Within DFT (LDA), substitutional cesium on the potassium site (Cs_K) in potassium hexafluorobismuthate (KBiF6) in Ia-3, #206 (on 1 of 4 sublattice sites) is found to have a calculated widest gap near the Fermi level of 4.957 eV and a calculated gap between filled and empty levels of 2.753 eV.
Within HSEsol, substitutional germanium on the aluminum site (Ge_Al) in wurtzite aluminum nitride (+2.4% biaxial strain in the (0001) plane, 1/36 doping) is found to have a calculated widest gap near the Fermi level of 3.738 eV, a calculated gap between filled and empty levels of 0.425 eV and a largest spin moment on one atom of 0.149 μB. Experiment gives undoped AlN (hexagonal, P63mc) a band gap of 6.0 eV.
Within DFT-PBEsol, substitutional lithium on the sodium site (Li_Na) in rock-salt sodium iodide (on 1 of 16 sublattice sites) is found to have a calculated widest gap near the Fermi level of 3.602 eV and a calculated gap between filled and empty levels of 3.602 eV. In experiments on undoped NaI (Fm-3m), the band gap is 5.9 eV.
A neutral Se vacancy (site 3 of 7) in W4SSe7 in Pm (24-atom cell) was studied in r2SCAN+rVV10, where its calculated widest gap near the Fermi level equals 0.495 eV and its calculated gap between filled and empty levels equals 0.495 eV.
Within DFT-r2SCAN, K6MnO4 in P63mc, #186 is found to have a calculated widest gap near the Fermi level of 0.291 eV and a calculated gap between filled and empty levels of 0.217 eV.
Substitutional tantalum on the tungsten site (Ta_W) in WMoO6 in P4mm, #99 (on 1 of 4 sublattice sites) was studied in rev-vdW-DF2, where its calculated widest gap near the Fermi level equals 0.484 eV and its calculated gap between filled and empty levels equals 0.000 eV.
Within DFT-PBEsol, a neutral vacant silicon site (Va_Si) (site 1 of 2) in GeSi2N4 in P21/m, #11 (periodic cell with 28 atoms) is found to have a calculated widest gap near the Fermi level of 2.875 eV and a calculated gap between filled and empty levels of 0.000 eV.
KRbAl2Ge2O8 in P3, #143 was studied in RPBE, where its calculated widest gap near the Fermi level equals 3.845 eV and its calculated gap between filled and empty levels equals 3.845 eV.
Within DFT-r2SCAN, YBi2O4Cl in P4/mmm, #123 is found to have a calculated widest gap near the Fermi level of 1.837 eV and a calculated gap between filled and empty levels of 1.837 eV. As measured, YBi2O4Cl (P4/mmm) has a band gap of 2.5 eV (powder, diffuse reflectance).
Within rev-vdW-DF2, a neutral vacant nitrogen site (Va_N) (site 2 of 2) in boron nitride (BN) in P-6m2, #187 (periodic cell with 36 atoms) is found to have a calculated widest gap near the Fermi level of 2.802 eV and a calculated gap between filled and empty levels of 0.066 eV. In experiments on undoped BN (P-6m2), the optical gap is 6.04 eV (deep-UV cryogenic micro-photoluminescence of the exciton).
Within HSEsol, K substituting for Rb in RbLuSe2 in R-3m (1 in 7) is found to have a calculated widest gap near the Fermi level of 2.891 eV and a calculated gap between filled and empty levels of 2.891 eV.
A neutral cadmium antisite on the magnesium site (Cd_Mg) in MgCdS2 in P3m1, #156 (periodic cell with 36 atoms) was studied in mBJ, where its calculated widest gap near the Fermi level equals 3.320 eV and its calculated gap between filled and empty levels equals 3.320 eV.
Substitutional oxygen on the nitrogen site (O_N) in willemite-II silicon nitride in I-43d, #220 (O doping level: 6.25%) was studied in DFT-PBEsol, where its calculated widest gap near the Fermi level equals 3.662 eV and its calculated gap between filled and empty levels equals 0.000 eV. Experimentally, undoped Si3N4 (amorphous) has a band gap of 5.0 eV (approximate value).
Within DFT-PBE, substitutional sulfur on the nitrogen site (S_N) (site 4 of 4) in Ge3Si3N8 in Imm2, #44 (on 1 of 16 sublattice sites) is found to have a calculated widest gap near the Fermi level of 0.968 eV and a calculated gap between filled and empty levels of 0.000 eV.
A neutral bromine antisite on the chlorine site (Br_Cl) (site 1 of 3) in Tl5RbCl5Br in Pmmm, #47 (periodic cell with 24 atoms) was studied in HSE06@PBE, where its calculated widest gap near the Fermi level equals 3.260 eV and its calculated gap between filled and empty levels equals 3.260 eV.
Within WC, substitutional arsenic on the nitrogen site (As_N) (site 1 of 3) in GaAl5N6 in P31m, #157 (on 1 of 18 sublattice sites) is found to have a calculated widest gap near the Fermi level of 2.257 eV and a calculated gap between filled and empty levels of 2.257 eV.
Cd6Se5Te in P1, #1 was studied in DFT-PBEsol, where its calculated widest gap near the Fermi level equals 0.308 eV and its calculated gap between filled and empty levels equals 0.308 eV.
A neutral O vacancy (4-fold site) in MgTiO3 in C2/m (30-atom cell) was studied in DFT-r2SCAN, where its calculated widest gap near the Fermi level equals 2.629 eV and its calculated gap between filled and empty levels equals 0.807 eV. As measured, undoped MgTiO3 (R-3) has a band gap of 3.7 eV (298 K).
Within DFT-HSE06, substitutional nitrogen on the oxygen site (N_O) (4-fold site) in lanthanum oxide (La2O3) in C2/m, #12 (-2.4% biaxial strain in the (10-10) plane, 1/24 doping) is found to have a calculated widest gap near the Fermi level of 2.596 eV, a calculated gap between filled and empty levels of 2.082 eV, a net spin moment of the cell of 1 μB and a largest spin moment on one atom of 0.685 μB. Measurements on undoped La2O3 (P-3m1) find a band gap of 6.0 eV (indirect, approximate).
A neutral vacant sulfur site (Va_S) in Y2ZnS4 thiospinel (periodic cell with 28 atoms) was studied in HSE03, where its calculated widest gap near the Fermi level equals 1.347 eV and its calculated gap between filled and empty levels equals 1.347 eV.
Within r2SCAN+rVV10, PbMnI4 in R-3m, #166 is found to have a calculated widest gap near the Fermi level of 2.119 eV and a calculated gap between filled and empty levels of 2.119 eV.
Within DFT-PBEsol, substitutional selenium on the chlorine site (Se_Cl) in matlockite-type SrFCl in P4/nmm, #129 (on 1 of 8 sublattice sites) is found to have a calculated widest gap near the Fermi level of 4.029 eV and a calculated gap between filled and empty levels of 0.253 eV.
cubic perovskite barium zirconate was studied in HSEsol, where its calculated widest gap near the Fermi level equals 4.619 eV and its calculated gap between filled and empty levels equals 4.619 eV. Measurements on it find a band gap of 4.74 eV (cubic perovskite, UV-visible transmittance).
Substitutional iodine on the selenium site (I_Se) in CdI2-type tin diselenide (on 1 of 18 sublattice sites) was studied in DFT (LDA), where its calculated widest gap near the Fermi level equals 0.539 eV and its calculated gap between filled and empty levels equals 0.000 eV. When SnSe2 (P-3m1) is measured, the band gap is 1.0 eV (n-type).
Within DFT-HSE06, HfZr2TiO8 in Cmm2 is found to have a calculated widest gap near the Fermi level of 4.119 eV and a calculated gap between filled and empty levels of 4.119 eV.
B substituting for Si (next to 4 Si) in SiGe in R3m (1 in 16) was studied in DFT-PBE, where its calculated widest gap near the Fermi level equals 0.335 eV and its calculated gap between filled and empty levels equals 0.000 eV. In experiments on Si0.5Ge0.5 (alloy, amorphous), the optical gap is 1.43 eV (film, hydrogenated a-Si,Ge:H, about 50 at.% Ge, magnetron sputtered, Tauc plot).
A neutral zirconium antisite on the hafnium site (Zr_Hf) in HfZr2S6 in P-3m1, #164 (periodic cell with 36 atoms) was studied in rev-vdW-DF2, where its calculated widest gap near the Fermi level equals 0.752 eV and its calculated gap between filled and empty levels equals 0.752 eV.
cadmium stannate (Cd2SnO4) in Pbam, #55 was studied in DFT-PBE, where its calculated widest gap near the Fermi level equals 0.421 eV and its calculated gap between filled and empty levels equals 0.421 eV.
Ga substituting for Al (next to 4 As) in Al3InPAs3 in Pm (1 in 12) was studied in HSE06@PBE, where its calculated widest gap near the Fermi level equals 2.146 eV and its calculated gap between filled and empty levels equals 2.146 eV.
Within PBE0, a neutral Se vacancy in TlBiSe2 in R-3m (28-atom cell) is found to have a calculated widest gap near the Fermi level of 1.718 eV and a calculated gap between filled and empty levels of 1.718 eV.
Within PBE0@PBE, a neutral vacant oxygen site (Va_O) (next to 1 Si) in Zr2GeSiO8 in I-4, #82 (periodic cell with 24 atoms) is found to have a calculated widest gap near the Fermi level of 4.122 eV and a calculated gap between filled and empty levels of 4.122 eV.
A neutral F interstitial in Si5GeN8 in Pm (28-atom cell) was studied in mBJ (remark: doubtful), where its calculated widest gap near the Fermi level equals 5.440 eV.